According to HSEsol, hcp Ar (space group P63/mmc, no. 194) has a theoretical bandgap energy of 10.19 eV. Experimentally, Ar (Fm-3m) has an optical gap of 12.06 eV (n=1 exciton in vacuum-ultraviolet absorption).
At the SevenNet-l3i5 (machine-learned potential) level, MnNi6In (space group P4/mmm, no. 123) shows an elastic modulus C44 of 91.62 GPa, a polycrystalline Poisson's ratio ν (Hill average) of 0.333, a longitudinal sound velocity vl (polycrystalline) of 5.042 km/s, a shear sound speed (polycrystalline) of 2.525 km/s and a Debye characteristic temperature from elastic data of 369.6 K.
According to PET-OMat-S (machine-learned potential), Rb2PuCl6 (space group P-3m1, no. 164) (remark: without LO-TO splitting) has a maximum zone-center phonon frequency (no LO-TO splitting) of 285 cm-1.
At the HSE level, MoWCoNi2Si4 (space group P1, no. 1) shows a theoretical bandgap energy of 0.00 eV.
At the vdW-DF-cx level, double perovskite MgLa2GeO6 (remark: doubtful) shows a reciprocal of the direction-averaged inverse hole effective mass of 1.666 m_0.
According to PET-MAD-S 1.6 (machine-learned potential), Cu4Al3 (space group R3, no. 146) has an atomic volume of 12.9 Å3/atom.
According to GGA-PBEsol, RhNi4 (space group I4/mmm, no. 139) ((001) in-plane biaxial strain of +1%) has an atomic volume of 11.2 Å3/atom.
According to HSE, PbHg4S5 (space group I4/mmm, no. 139) (pressurized to 2 GPa) has a theoretical bandgap energy of 0.00 eV.
At the SevenNet-l3i5+D3(BJ) (machine-learned potential) level, AlGeNO2 (space group Imma) shows an atomic volume of 9.4 Å3/atom.
At the PET-MAD-S 1.6 (machine-learned potential) level, GaBSi4P2 (space group I-4, no. 82) shows an atomic volume of 17.4 Å3/atom.
At the r²SCAN level, Fe13Ge3 (space group Pm-3m) (+3% uniaxial strain along [111], other dimensions held) shows a density of states within about 0.4 eV of the Fermi energy of 0.658 states/eV per atom, a spin polarization P close to the Fermi level of -43.71 % and a largest local magnetic moment (spin contribution) of 2.796 μB.
According to r²SCAN, Nb2MoO8 (space group Cmm2, no. 35) (pressurized to 2.5 GPa) has an atomic volume of 13.8 Å3/atom.
According to vdW-DF-cx, TaPt3 (space group I4/mmm, no. 139) (remark: doubtful: it includes the strain energy of another functional's geometry) has a ΔHf of -0.69 eV per atom.
According to GGA-PBEsol, Na2NbVS4 (space group P-6m2, no. 187) has a ΔHf of -1.22 eV per atom.
According to GGA-PBEsol, YRuPO (space group P4/nmm, no. 129) ((001) in-plane biaxial strain of +1%) has an atomic volume of 15.3 Å3/atom.
According to WC, Sr3PSb (space group Pmmn, no. 59) has a median optical transition energy of 2.928 eV.
At the PET-MAD-S 1.6 (machine-learned potential) level, YScAu2Si2 (space group P3m1, no. 156) (remark: without LO-TO splitting) shows a maximum zone-center phonon frequency (no LO-TO splitting) of 314 cm-1.
According to SevenNet-0 (machine-learned potential), TiS (space group P63/mmc) has an elastic modulus C44 of 113.7 GPa, a polycrystalline Poisson's ratio ν (Hill average) of 0.257, a longitudinal sound velocity vl (polycrystalline) of 7.212 km/s, a shear sound speed (polycrystalline) of 4.126 km/s and a Debye characteristic temperature from elastic data of 554.5 K.
According to vdW-DF-cx, TiMnTe4 (space group P-3m1, no. 164) ((0001) in-plane biaxial strain of -1.5%) has a density of states within about 0.2 eV of the Fermi energy of 0.640 states/eV per atom, a spin polarization P close to the Fermi level of -7.65 % and a largest local magnetic moment (spin contribution) of 2.869 μB.
According to vdW-DF2, Y6As2SbBi3 (space group C2/m, no. 12) (pressurized to 3 GPa) has a density of states within about 0.4 eV of the Fermi energy of 0.159 states/eV per atom.
According to PBEsol+D3(BJ), Ga4Al4P5As3 (space group Pmm2, no. 25) has a ΔHf of -0.38 eV per atom.
According to GFN1-xTB (tight binding), SiC (space group P-4m2, no. 115) ((001) in-plane biaxial strain of -0.5%) has a density of states within about 0.2 eV of the Fermi energy of 0.343 states/eV per atom, an E_strain of 0.181 meV per atom and an average of the two in-plane principal stresses (tension taken as positive) of -0.834 GPa.
According to BEEF-vdW, Sr2HgAsSb (space group Cmc21, no. 36) ((001) in-plane biaxial strain of +1%) has an atomic volume of 33.0 Å3/atom.
According to r2SCANh, AuHg2GaTe4 (space group I-4, no. 82) (remark: doubtful: the run may have ended in a false, metastable or unconverged electronic or spin state) has a theoretical bandgap energy of 0.17 eV.
According to r2SCAN+D3(BJ), C17H22B10 (space group P-1, no. 2) (remark: doubtful) has a reciprocal of the direction-averaged inverse hole effective mass of 5.446 m_0.
At the MGGAC level, RbIBr6 (space group P-1) (remark: doubtful) shows a reciprocal of the direction-averaged inverse hole effective mass of 1.460 m_0.
According to HSE, Cu4In2Al2S6TeSe (space group P1, no. 1) has an atomic volume of 21.4 Å3/atom.
According to SevenNet-0+D3(BJ) (machine-learned potential), LuScCu2O2Se2 (space group P4mm, no. 99) has a ΔHf of -1.97 eV per atom.
According to GGA-PBEsol, Zr3GeO8 (space group I-42m) (at 1.5 GPa) has an atomic volume of 10.8 Å3/atom. Measurements on Zr3GeO8 (I-42m) at ambient pressure find a volume of 10.91 Å³/atom (diffraction).
At the PET-MAD-S 1.6 (machine-learned potential) level, Cd4ZnS5 (space group I-4m2, no. 119) shows a G_Hill of 18.28 GPa, a Young's modulus (Voigt–Reuss–Hill average) of 49.99 GPa, an elastic modulus C11 of 92.05 GPa, an elastic modulus C12 of 37.46 GPa, an elastic modulus C13 of 56.36 GPa and an elastic modulus C33 of 81.19 GPa.
According to GAM, BaVBr6 (space group R-3) (remark: doubtful: it relaxed to a cell whose proportions differ from the given one's by over 8%) has a net magnetization of 0.12 Bohr magnetons per atom.
According to SevenNet-l3i5 (machine-learned potential), CuNi2In (space group I-4m2, no. 119) has a ΔHf of -0.04 eV per atom.